| Formula | Space group | System | Theory | Remark | Result | expt. |
|---|---|---|---|---|---|---|
| tetragonal Cu₆NiRh | #123 | - | HSE | - | theoretical energy band gap 0.00 eV | - |
| Sr6PbO8 | Fm-3m | - | r²SCAN | - | electron band mass 0.41 m_e | - |
| LiAu | P4/mmm | 3 + 3 superlattice | vdW-DF2 | - | N(E) within ~0.4 eV of EF 0.190 states/eV per atom | - |
| trigonal Al₇Cu₂ | #162 | in the Ag₂Al₇ lattice | HISS | doubtful | N(E) within ~0.2 eV of EF 0.276 states/eV per atom | - |
| orthorhombic AlIn₂N₄Sc | #25 | - | LDA | - | theoretical direct gap Eg,dir 1.529 eV | - |
| hexagonal Ba₃Ca₃O₁₈Sr₂Ta₄ | #174 | - | r²SCAN | doubtful | hole conductivity effective mass (directional harmonic mean) 4.472 m_e | - |
| CdTl2Cl2 | I4/mmm | - | PET-MAD-S 1.6 (machine-learned potential) | - | E_f -0.74 eV/atom | - |
| triclinic Al₄Cl₄S₃Se | #1 | - | rMS-RPBEl | doubtful: it includes the strain energy of another functional's geometry | E_f -1.23 eV/atom | - |
| Zn2In3AlO8 | R-3m | - | GGA-PBEsol | - | zero-frequency electronic refractive index (directional average) 2.110 | - |
| rhombohedral Cu₂PdSr | #166 | - | GGA-PBEsol | - | resistivity ρ at 300 K 9.0 uOhm cm | - |
| tetragonal Ba₂OP₂Sc₂ | #139 | - | GGA-PBEsol | - | E_f -1.75 eV/atom | - |
| monoclinic BiLaO₂Se | #11 | under uniaxial strain of +1.5% in the [001] direction | r²SCAN+D3(BJ) | - | theoretical direct gap Eg,dir 2.846 eV | - |
| BaSrSe2O6 | R-3 | - | LDA | - | volume 17.0 Å^3/atom | - |
| rhombohedral SbSe₃Si | #148 | - | r²SCAN+D3(BJ) | - | volume 26.3 Å^3/atom | - |
| cubic Ni₃Zn | #221 | in the Ni₃Al lattice | HSE | - | theoretical energy band gap 0.00 eV | - |
| orthorhombic Au₂CuPd₆Zn₃ | #65 | - | HSEsol | - | volume 14.3 Å^3/atom | - |
| tetragonal Al₃CaZn | #107 | - | SevenNet-0 (machine-learned potential) | - | lowest zone-centre optic mode frequency (negative when imaginary) 98.11 cm^-1 | - |
| tetragonal Ge₂LaMnPd | #119 | at p = 20 GPa | GGA-PBEsol | - | N(E) within ~0.2 eV of EF 0.764 states/eV per atom; spin polarization ratio near the Fermi energy -2.12 %; maximum local spin moment 2.820 μB | - |
| cubic lithium phosphate | #215 | - | HSE | - | E_f -2.40 eV/atom | Li3PO4 (Pmn21): formation enthalpy -2096 kJ/mol, or -2.715 eV/atom (powder, 298.15 K, evaluated thermochemical data) |
| TaMoSe2Te2 | P3m1 | +1.6% biaxial strain in the (0001) plane | r²SCAN+rVV10 | - | strain component in the direction normal to (0001) -0.649 % | - |
| orthorhombic ordered Mg₀.₅Zn₀.₅Se | #31 | - | PET-OMat-S+D3(BJ) (machine-learned potential) | without LO-TO splitting | maximum zone-center phonon frequency (no LO-TO splitting) 320 cm^-1 | - |
| orthorhombic AsPRu | #31 | biaxial ε∥ = +2%, (001) plane | r²SCAN | - | volume 16.2 Å^3/atom | - |
| monoclinic CdMgO₄V | #8 | - | HSE12 | doubtful | electron band mass 1.38 m_e | - |
| tetragonal Ge₂LaPtSi | #107 | - | r²SCAN | - | volume 19.6 Å^3/atom | - |